Simulation summary

In2Al2PAs3 in R3m, No. 160, Ge_Al (site 2 of 2), 1 in 8
functional: r2SCAN
remark: doubtful
net spin moment of the cell: 0.334 μB
largest spin moment on one atom: 0.060 μB

cubic diamond (carbon), (110) surface, 3.8 Å film, hydrogen-capped
functional: r2SCAN+rVV10
ionization potential: 4.0 eV

spinel iron indium sulfide
functional: PBE
energy of formation: -0.5 eV per atom

YLuCl6, sheet
functional: r2SCAN
electron affinity: 3.0 eV

CaMnSi in P4/nmm, No. 129
functional: PBEsol
lattice constant a: 3.892 Å
lattice constant c: 7.574 Å
density: 3.563 g/cm³
mean distance to the nearest neighbour: 2.568 Å
shortest distance between two atoms: 2.364 Å
experiment: a = 4.181, c = 7.143 Å (diffraction)

CsK4 in C2/m, No. 12
functional: LDA
density of states at the Fermi level: 0.868 states/eV per atom

In3PAsSb in Cm, No. 8
functional: PET-OMAD-S (machine-learned potential)
energy of formation: -0.1 eV per atom

niobium disulfide in P42/mnm, No. 136, (101) surface, 8.7 Å film
functional: AM05
remark: doubtful
density of states within about 0.2 eV of the Fermi level: 0.357 states/eV per atom

MoW2S6, neutral Mo vacancy in a sheet, 36-atom cell, from the pure elements
functional: MACE-MPA-0 (machine-learned potential)
defect formation energy: 4.3 eV

zinc-blende cadmium telluride, (110) surface, 11.7 Å film
functional: PBEsol+D3(BJ)
ionization potential: 5.3 eV
experiment: ionisation energy = 5.78 eV ((110) face)

SnSiO4 in Cmmm, No. 65, (010) surface, 6.4 Å film
functional: PBEsol
ionization potential: 7.6 eV

B20 cobalt monosilicide in P213, No. 198, (001) surface, 13.3 Å film
functional: rVV10
work function: 4.7 eV
experiment: CoSi (P213): work function = 4.87 eV (polycrystal)

Ga4P2SbAs in I-4, No. 82
functional: SevenNet-l3i5 (machine-learned potential)
shear modulus (Hill average): 32.97 GPa
Young's modulus (Hill average): 84.02 GPa
highest zone-centre vibration of the computed cell: 318.3 cm⁻¹
Poisson's ratio (Hill average): 0.274
Vickers hardness (empirical estimate): 4.979 GPa
longitudinal speed of sound in a polycrystal: 4.723 km/s

TiMoN2 in P63/mmc, No. 194, In_Mo, 1 in 8
functional: PET-MAD-S 1.6 (machine-learned potential)
substitution energy: 3.6 eV

CdZnSe2 in P3m1, No. 156, Bi_Se (next to 3 Cd and 1 Zn), 1 in 16
functional: PBEsol
remark: doubtful: the moment doesn't fit the electron count, so bands are partly filled on this k-mesh
net spin moment of the cell: 0.669 μB
largest spin moment on one atom: 0.189 μB

tantalum nitride in P63/mmc, No. 194, W_Ta (site 1 of 2), 1 in 16
functional: PBE
substitution energy: 1.3 eV